DFT results

| Formula | Space group | Case | Method | Remark | Average volume per atom [A^3/atom] | experimental value |
|---|---|---|---|---|---|---|
| AlInBAs3 | Pm | Pm atomic arrangement with 67% mixed pairs | DFT (PBEsol) | - | 21.1 | - |
| C10H10I4N2Pt | C2/m | - | PET-MAD-S 1.6+D3(BJ) (machine-learned potential) | - | 14.1 | - |
| Al3Co2Ni | I4/mmm | - | DFT-LDA | doubtful | 11.1 | - |
| AlPbBa2 | R3m | - | r2SCAN meta-GGA | - | 45.2 | - |
| C6H28N6S6Pb2 | P-1 | - | DFT-LDA | - | 10.2 | - |
| Cu3AgSr4 | Pmm2 | -1% uniaxial strain parallel to [100] | r2SCAN meta-GGA | - | 29.1 | - |
| AlGa2As2P | P3m1 | - | GAM | - | 23.1 | - |
| Al3CuRh4 | Pmmm | at 1.5 GPa | r2SCAN meta-GGA | - | 13.0 | - |
| Zn3PdBa | Pm-3m | at 4 GPa | DFT-LDA | - | 20.6 | - |
| WTaSSe3 | P-3m1 | at 8 GPa | DFT-LDA | - | 17.5 | - |
| PbPtMgLi | F-43m | - | LAK | - | 18.6 | - |
| TiPtS3Se | Pm | - | SCAN+rVV10 | - | 20.0 | - |
| Ti3O | R32 | at 2 GPa | DFT (PBEsol) | - | 13.1 | Ti3O (P-31c) at ambient pressure: volume 13.72 Å³/atom (diffraction) |
| H3S2 | P1 | - | rev-vdW-DF2 | - | 14.8 | - |
| AuAg9 | P4/m | - | DFT (PBEsol) | - | 16.6 | - |
| CoPtPd2 | I-4m2 | - | r2SCAN meta-GGA | - | 14.2 | - |
| Zr3Hf3N2 | R32 | at 6 GPa | N12 | - | 16.5 | - |
| SnSi6C3Ge4 | R3m | - | PET-MAD-S 1.6 (machine-learned potential) | - | 17.1 | - |
| NiSrSO6 | P312 | - | r2SCAN meta-GGA | - | 11.5 | - |
| ZnMg2Ge2O7 | P-42_1m | - | DFT (PBEsol) | - | 12.5 | - |
| σ-AlTa2 | - | +0.5% uniaxial strain parallel to [100] | EAM (force field) | - | 18.2 | - |
| PtMo3S7Te | Pm | - | optPBE-vdW | - | 20.9 | - |
| Ga2In2P3As | Pm | under biaxial strain of -0.75% in the (001) plane | optB88-vdW | - | 24.6 | - |
| Ru3ZnGe2 | P4/mmm | at 9 GPa | SOGGA11 | - | 13.5 | - |